Computed values

## BaGd2CuO5 (Pnma)
BLYP results
lattice constant a: 12.498 Å
lattice constant b: 5.825 Å
lattice constant c: 7.475 Å
expt.: a = 12.321, b = 5.724, c = 7.226 Å (diffraction, on the paper's own axes)

## scheelite-type BaWO4
r²SCAN results
formation energy: -2.88 eV per atom
expt.: formation enthalpy = -402 kcal/mol (298 K)

## L21 Co2MnSn
r2SCAN+D4 results
spin moment of Co: 1.06 μB
spin moment of Mn: 3.38 μB
expt.: ordered moment = 0.75 μB (L2_1, for Co), ordered moment = 4 μB (L2_1, for Mn)

## CaO
r2SCANh results
remark: without LO-TO splitting
highest zone-center phonon frequency: 289 cm⁻¹
expt.: highest zone-centre phonon = 311 cm⁻¹

## Mo2BC (#63)
r2SCAN+D4 results
longitudinal speed of sound: 8.36 km/s
transverse speed of sound: 4.81 km/s
Debye temperature: 730 K
expt.: Debye temperature = 529 K (orthorhombic, calorimetric, counted per Mo atom only)

## alpha-FeP4 (P21/c)
r2SCAN+D4 results
lattice constant a: 4.598 Å
lattice constant b: 13.593 Å
lattice constant c: 6.970 Å
cell angle β: 101.56 degrees

## La2O2Te (#139)
rev-vdW-DF2 results
theoretical band gap: 2.04 eV

## scheelite CaWO4
PET-OMAD, Reuss's bound at 300 K, on a structure that the potential relaxed and DFT didn't results
bulk modulus: 78 GPa
expt.: bulk modulus = 77 GPa (scheelite, powder, high-pressure X-ray diffraction)

## inverse spinel NiFe2O4 (#74)
revPBE+D3 results
remark: D3 may have made this false; the same as without the splitting, since it is a metal in revPBE+D3
highest phonon at Γ with LO-TO splitting: 618 cm⁻¹

## cotunnite-type SnCl2 (Pnma)
B3LYP results
remark: it relaxed far from the starting structure
formation energy: -1.08 eV per atom
expt.: formation enthalpy = -1.12 eV/atom (298 K)

## Sr2YNbO6 (#14)
revPBE results
lattice constant a: 5.875 Å
lattice constant b: 5.964 Å
lattice constant c: 10.193 Å
cell angle β: 124.97 degrees

## columbite-type MgNb2O6
r2SCAN+D4 results
formation energy: -3.04 eV per atom
expt.: formation enthalpy = -2.966 eV/atom (powder, DSC heat of reaction of MgO with Nb2O5)

## CeRh3 (#221)
r2SCAN0 results
net magnetic moment: 0.00 μB per atom

## defect chalcopyrite CdIn2Te4
PBE0 results
formation energy: -0.53 eV per atom

## Cs3As (#185)
PBE+D3 results
lattice constant a: 10.776 Å
lattice constant c: 11.173 Å
expt.: a = 10.783, c = 11.147 Å (single crystal, 293 K, single-crystal X-ray diffraction)

## half-Heusler MnNiSb (#216)
r²SCAN results
longitudinal speed of sound: 4.93 km/s
transverse speed of sound: 2.71 km/s
Debye temperature: 349 K
expt.: Debye temperature = 312 K (bulk value, inelastic neutron scattering)

## ilmenite FeTiO3 (#148)
optB86b-vdW results
theoretical band gap: 0.00 eV

## cubic Laves phase LuAl2 (#227)
PET-OMat (a learned potential that was trained on PBE), at its own relaxed structure and not DFT's results
formation energy: -0.49 eV per atom

## rocksalt NaBr (#225)
revPBE+D3 results
remark: of the electrons alone, at long wavelengths
refractive index: 1.69
birefringence: 0.000
expt.: refractive index = 1.6412 (B1, at 589 nm)

## ZnSe
r2SCANh results
electronic permittivity: 6.06
expt.: electronic permittivity = 6.2 (zincblende, 300 K)

## Li(H2SeO3)(HSeO3) (#7)
r2SCANh results
theoretical band gap: 5.70 eV
expt.: optical gap = 4.9 eV (single crystal, 293 K, optical absorption edge)

## Cs2CuNbSe4 (#70), at the r2SCAN+rVV10 geometry
PBE0 results
theoretical least direct gap: 3.62 eV

## cubic Laves phase LaAl2 (Fd-3m)
BLYP results
elastic constant C33: 116 GPa
elastic constant C44: 32.1 GPa
elastic constant C66: 32.1 GPa

## CePt (#63)
PBE+D3 results
volume: 22.7 Å³ per atom
expt.: volume = 23.78 Å³/atom (diffraction)

## α-As2Te3 (#12)
r2SCANh results
bulk modulus: 17 GPa
expt.: bulk modulus = 24 GPa (powder, high-pressure X-ray diffraction)

## ZrSiO4 (I41/amd)
r2SCAN+rVV10 results
lattice constant a: 6.607 Å
lattice constant c: 5.984 Å
expt.: a = 6.59, c = 5.94 Å (zircon)

## Cs2HgSn3S8 (#19)
B3LYP results
remark: it relaxed far from the starting structure
volume: 37.5 Å³ per atom
expt.: volume = 30.25 Å³/atom (293 K, diffraction)

## SrFe2As2 (#139)
LAK results
remark: the same as without the splitting, since it is a metal in LAK
highest phonon at Γ with LO-TO splitting: 245 cm⁻¹

## Cs3Nb2AsSe11 (#9)
optB88-vdW results
lattice constant a: 15.368 Å
lattice constant b: 13.810 Å
lattice constant c: 10.233 Å
cell angle β: 98.30 degrees

## rocksalt EuTe
rev-vdW-DF2 results
theoretical band gap: 0.00 eV
expt.: optical gap = 2.0 eV (NaCl structure, 300 K, absorption edge, optical absorption)

## chalcopyrite CuGaS2
r²SCAN results
static dielectric constant: 9.7
expt.: static permittivity = 7.6

## YAB (YAl3(BO3)4) (#155)
r²SCAN results
lattice constant a: 9.286 Å
lattice constant c: 7.224 Å
expt.: a = 9.295, c = 7.243 Å (diffraction)